First-principles data

At the revPBE level, monoclinic Li3NiCoMnO6 (space group C2, No. 5) shows a highest Γ-point phonon frequency including LO-TO splitting of 602 1/cm.
At the GGA-PBEsol level, NiNb2O6 (space group Pbcn) shows an a-axis lattice constant of 13.927 angstrom, a b-axis length of 5.644 angstrom and a cell parameter along the c axis of 4.993 angstrom. As measured, it has a = 14.032, b = 5.687, c = 5.033 Å (diffraction, on the paper's own axes).
According to PBE0, cubic EuF2 (space group Fm-3m, No. 225) has a ΔE_f of -3.99 eV per atom. Experimentally, it has a formation enthalpy of -1188 kJ/mol, or -4.105 eV/atom (298 K, Knudsen effusion with gas dissociation energy).
According to r²SCAN+D3, monoclinic CsH2PO4 (space group P2_1/m, No. 11) has a polycrystalline shear modulus G of 11.4 GPa, an isotropic Young's modulus of 29.7 GPa, an isotropic Poisson ratio ν of 0.308, a C11 of 86.4 GPa, a C12 of 15.2 GPa and a C13 of 10.3 GPa.
At the r²SCAN0 level, trigonal Bi4GeTe7 (space group P-3m1, No. 164) (cell and ions relaxed in r2SCAN+rVV10) shows a calculated band-gap energy of 1.61 eV. Experimentally, it has a band gap of 0.21 eV (electrical resistivity).
At the r²SCAN+rVV10 level, lacunar spinel AlV4S8 (space group F-43m, No. 216) shows a volume of 17.3 Å³/atom.
At the r²SCAN level, pyrite-type PtSb2 (space group Pa-3) shows a longitudinal sound velocity of 4.47 km/s, a shear wave velocity of 2.58 km/s and a θ_D of 298 K. As measured, it has a Debye temperature of 325 K (single crystal, 300 K, calorimetric, approximate, heat capacity).
At the LAK level, orthorhombic CaZn2 (space group Imma, No. 74) shows an a-axis lattice constant of 4.599 angstrom, a b-axis length of 7.396 angstrom and a cell parameter along the c axis of 7.611 angstrom. In the lab, it shows a = 4.591, b = 7.337, c = 7.667 Å (on the paper's own axes).
According to B3LYP, kyawthuite (BiSbO4) (space group C2/c, No. 15) has a volume of 13.9 Å³/atom. Experiment gives it a volume of 12.86 Å³/atom (293 K, diffraction).
At the G₀W₀@HSE06 level, SrHfO3 (space group Pnma) (on the r2SCAN structure) shows a calculated band-gap energy of 6.94 eV. Measurements on SrHfO3 (Pnma) find a band gap of 6.1 eV (film, spectroscopic ellipsometry).
At the GGA-PBEsol level, α-Bi shows a C33 of 43.6 GPa, a C44 of 16.5 GPa and a C66 of 27.7 GPa. In experiments on it, the C33 is 38.1 GPa (301 K), the C44 is 11.2 GPa (trigonal, single crystal, 298 K, adiabatic) and the C66 is 19.41 GPa (290 K, ultrasonic pulse echo).
At the BEEF-vdW level, cubic Be3Mn4Si3O12S (space group P-43n, No. 218) shows an a-axis lattice constant of 8.351 angstrom. When it is measured, a = 8.291 Å (helvite).
According to BLYP, L12 CoPt3 has a spin moment of cobalt of 2.12 Bohr magnetons and a spin moment of platinum of 0.11 Bohr magnetons. As measured, CoPt3 (Pm-3m) has an ordered moment of 1.64 μB (for Co, polarized neutron diffraction) and an ordered moment of 0.26 μB (L1_2 ordered, for Pt, bulk, chemically ordered, polarized neutron scattering).
At the optB88-vdW level, orthorhombic NaSc(SeO3)2 (space group Pnma, No. 62) shows a volume of 14.4 Å³/atom. In the lab, it shows a volume of 14.24 Å³/atom (298 K, diffraction).
According to BLYP, orthorhombic Ca2Fe2O5 (space group Pnma, No. 62) has a C33 of 181 GPa, a C44 of 58.5 GPa and a C66 of 55.6 GPa.
According to GGA-PBE, CsCl-type TlCl has a C33 of 40.0 GPa, a C44 of 5.3 GPa and a C66 of 5.3 GPa. In the lab, it shows a C44 of 7.69 GPa (cubic, single crystal, 298 K).